DFT-PBEsol predicts that SrPdSb (P63/mmc, no. 194) has a volume of 26.5 Å³/atom. RPA@r2SCAN gives SnWS2Se2 (P-6m2, no. 187) a formation energy of -0.43 eV/atom. DFT-PBEsol predicts that NbPO5 (P4/nmm, no. 129) has a volume of 12.1 Å³/atom. Experiment gives NbPO5 (P4/n) a volume of 11.97 Å³/atom (298 K, diffraction). PET-OMAD-S (machine-learned potential) gives GaTaO4 (I41md, no. 109) a volume of 10.9 Å³/atom. DFT-r2SCAN predicts that Ga8P4As3Sb (P3m1, no. 156) (with the lattice vectors of In8P4As3Sb) has a lowest optical phonon at the zone centre (negative if imaginary) of 30.48 cm⁻¹. GFN1-xTB (tight binding) predicts that InGa3As4 (P-43m, no. 215) has a lowest optical phonon at the zone centre (negative if imaginary) of 41.58 cm⁻¹. HSE06+D3(BJ) predicts that BiSb3S4F4 (Pm, no. 6) has a calculated band gap of 2.14 eV. DFT-PBEsol predicts that ZrTaMo2 (Fm-3m, no. 225) has an elastic constant C44 of 34.93 GPa, a Poisson's ratio (Hill average) of 0.390, a longitudinal speed of sound in a polycrystal of 4.865 km/s, a transverse speed of sound in a polycrystal of 2.069 km/s and an elastic Debye temperature of 270.5 K.